| Compound | Space group | System | Functional | Remark | Result | measured |
|---|---|---|---|---|---|---|
| Li13 Sn5 | P3̄m1 | at 3 GPa | DFT (r2SCAN) | - | ΔV/V -7.929 % | - |
| Cl2 Li5 P1 S4 | Amm2 | - | DFT (r2SCAN) | - | cell parameter a 7.163 Å; unit-cell parameter b 10.37 Å; unit-cell edge length c 5.943 Å; calculated density 1.992 g/cc; ⟨dNN⟩ 2.219 Å; smallest first-neighbour distance of sulfur 2.049 Å | - |
| Hf1 O6 Ru1 Sr2 | C2/m | +2% biaxial strain in the (001) plane | MACE-MPA-0 (machine-learned potential) | - | volume per atom 13.5 Å³/atom | - |
| Al1 O4 Ta1 | Cmmm | at 3 GPa | PET-OMAD-S (machine-learned potential) | - | lowest zone-centre optic mode frequency (negative when imaginary) 119.8 cm-1 | - |
| ordered In₀.₂₅Ga₀.₇₅Se₀.₂₅S₀.₇₅ | P3m1 | +1.6% biaxial strain in the (0001) plane, other dimensions held | PBE+D3(BJ) | without LO-TO splitting | maximum zone-center phonon frequency (no LO-TO splitting) 327 cm-1 | - |
| Al2 Co1 | Fddd | - | DFT (PBEsol) | - | calculated electronic band gap 0.00 eV | - |
| ordered GeS₀.₅Se₀.₅ | R3̄m | at 4 GPa | DFT (PBE) | - | calculated electronic band gap 0.00 eV | GeS0.5Se0.5 (alloy, Pnma) at ambient pressure: band gap 1.38 eV (polarised absorption and photoreflectance) |
| α-GaN | - | - | optB88-vdW | - | volume per atom 11.8 Å³/atom | volume 11.52 Å³/atom (diffraction) |
| Co1 Ni1 Ru1 | Imm2 | - | DFT (PBE) | - | D(E) averaged from about 0.2 eV below to about 0.2 eV above EF 1.339 states/eV per atom; mean magnitude of the group velocity on the Fermi surface 2.370 10⁵ m/s | - |
| ordered Rb₁.₅K₀.₅MnO₃ | P6₃/mcm | - | DFT (r2SCAN) | - | max. atomic spin moment ms 3.210 μB | - |
| Mg1 O3 Zn2 | P3m1 | - | DFT (PBE) | - | calculated electronic band gap 1.24 eV | Mg1 O3 Zn2 (alloy, P63mc): band gap 3.99 eV (film, optical transmission) |
| ordered Hf₀.₂₅Zr₀.₅Ti₀.₂₅O₂ | P4̄2m | +1.5% biaxial strain in the (001) plane | DFT (PBE) | - | cell parameter a 5.178 Å; unit-cell edge length c 5.034 Å; calculated density 6.605 g/cc; ⟨dNN⟩ 2.002 Å; smallest first-neighbour distance of titanium 1.874 Å; longest center-to-vertex distance in the Ti coordination polyhedron 1.874 Å | - |
| RuPt | P-6m2 | at 2 GPa | rev-vdW-DF2 | - | volume per atom 14.6 Å³/atom | - |
| α-MnSe | Fm3̄m | - | DFT (r2SCAN) | not the ground state | total magnetic moment per atom 2.47 μB/atom | - |
| Hf1 N3 Nb1 Ta1 | Imm2 | +3.6% uniaxial strain along [001] | DFT (PBE) | - | D(E) averaged from about 0.2 eV below to about 0.2 eV above EF 0.286 states/eV per atom; strain energy Es 12.16 meV atom⁻¹; uniaxial tensile stress (negative in compression) 9.760 GPa | - |
| rutile TiO₂ | - | +2.4% uniaxial strain along [001] | DFT (PBEsol) | - | mean high-frequency relative permittivity 8.146; directionally averaged long-wavelength refractive index 2.854 | unstrained TiO2 (rutile, P42/mnm): electronic permittivity 7.33 (low temperature), refractive index 2.616 (at 589 nm, lower of two principal indices) |
| VMoN2 | P3m1 | - | MACE-MPA-0 (machine-learned potential) | - | volume per atom 9.5 Å³/atom | - |
| Ba3Ti2SnO9 | Cmmm | - | DFT (PBEsol) | - | directionally averaged hole effective mass (harmonic mean) 1.123 m_0 | - |
| CsP4F13 | I-4 | - | DFT (PBEsol) | doubtful | calculated lowest direct band-gap energy E_dir 4.651 eV | - |
| ordered Mg₂Sn₀.₅Si₀.₅O₄ | F4̄3m | - | DFT (r2SCAN) | - | volume per atom 10.4 Å³/atom | - |
| Br1 Co2 P1 | P6̄m2 | -1.5% biaxial strain in the (0001) plane, other dimensions held | MACE-MPA-0 (machine-learned potential) | without LO-TO splitting | maximum zone-center phonon frequency (no LO-TO splitting) 270 cm-1 | - |
| rhombohedral Sb | - | at 3 GPa | PBE+D3(BJ) | without LO-TO splitting | maximum zone-center phonon frequency (no LO-TO splitting) 131 cm-1 | Sb (R-3m) at ambient pressure: highest zone-centre phonon 155.8 cm⁻¹ (single crystal, 7 K, femtosecond pump-probe reflectivity) |
| In | Fm-3m | - | DFT-LDA | - | volume per atom 24.5 Å³/atom | In (I4/mmm): volume 26.02 Å³/atom (diffraction) |
| Ga1 S1 | Fm3̄m | - | DFT-LDA | - | volume per atom 16.8 Å³/atom | Ga1 S1 (P63/mmc): volume 21.57 Å³/atom (diffraction) |